DFT results

RbOs2O6 beta-pyrochlore
functional: PBE+D3
a: 10.163 Å
observed: a = 10.114 Å (β-pyrochlore)

GdMnO3 (space group Pnma, No. 62)
functional: vdW-DF-cx
a: 5.617 Å
b lattice parameter: 7.573 Å
c-axis lattice parameter: 5.291 Å
observed: a = 5.866, b = 7.431, c = 5.318 Å (diffraction, on the paper's own axes)

GGG (Gd3Ga5O12)
functional: B3LYP
a: 12.492 Å
observed: a = 12.383 Å (cubic, single crystal)

MgAl2O4 spinel (space group Fd-3m)
functional: rev-vdW-DF2
a: 8.132 Å
observed: a = 8.083 Å (face-centred cubic)

antifluorite K2O (space group Fm-3m)
functional: LAK
a: 6.373 Å
observed: a = 6.436 Å (anti-fluorite, 298 K)

GdCd4O(BO3)3 (space group Cm, No. 8)
functional: BEEF-vdW
a: 8.055 Å
b lattice parameter: 16.006 Å
c-axis lattice parameter: 3.579 Å
interaxial angle β: 100.31 °

TiFe (space group Pm-3m, No. 221)
functional: r2SCAN+D3
a: 2.923 Å
observed: a = 2.976 Å (bcc)

kesterite Cu2ZnSnS4
functional: revPBE
a: 5.520 Å
c-axis lattice parameter: 11.026 Å
observed: a = 5.424, c = 10.861 Å (kesterite)

A15 Nb3Ge
functional: BEEF-vdW
a: 5.167 Å
observed: a = 5.15 Å (A15)

chalcopyrite CuAlTe2
functional: rev-vdW-DF2
a: 6.065 Å
c-axis lattice parameter: 12.038 Å
observed: a = 5.96 Å (chalcopyrite, 300 K)

tetragonal CsPb2Br5 (space group I4/mcm)
functional: r2SCANh
a: 8.517 Å
c-axis lattice parameter: 15.557 Å
observed: a = 8.476, c = 15.197 Å (powder XRD)

Heusler Ni2HfAl (space group Fm-3m, No. 225)
functional: r2SCAN+D3
a: 6.014 Å
observed: a = 6.08 Å

cubic TiBr4
functional: LAK
a: 11.194 Å
observed: a = 11.27 Å (D1_1 (SnI4 type), diffraction)

RTP (RbTiO(PO4))
functional: HSE06+D3
a: 12.858 Å
b lattice parameter: 6.462 Å
c-axis lattice parameter: 10.453 Å
observed: a = 12.995, b = 6.518, c = 10.582 Å (diffraction, on the paper's own axes)

monoclinic LaPO4
functional: AM05
a: 6.474 Å
b lattice parameter: 7.093 Å
c-axis lattice parameter: 8.250 Å
interaxial angle β: 125.96 °
observed: a = 6.839, b = 7.075, c = 6.508 Å (monazite, P21/n setting, powder XRD, on the paper's own axes)

orpiment (As2S3)
functional: vdW-DF-cx
a: 4.043 Å
b lattice parameter: 9.416 Å
c-axis lattice parameter: 12.214 Å
interaxial angle β: 108.89 °
observed: a = 4.263, b = 9.606, c = 12.184 Å (monoclinic alpha (orpiment), 300 K, P21/c setting, synchrotron powder XRD, on the paper's own axes)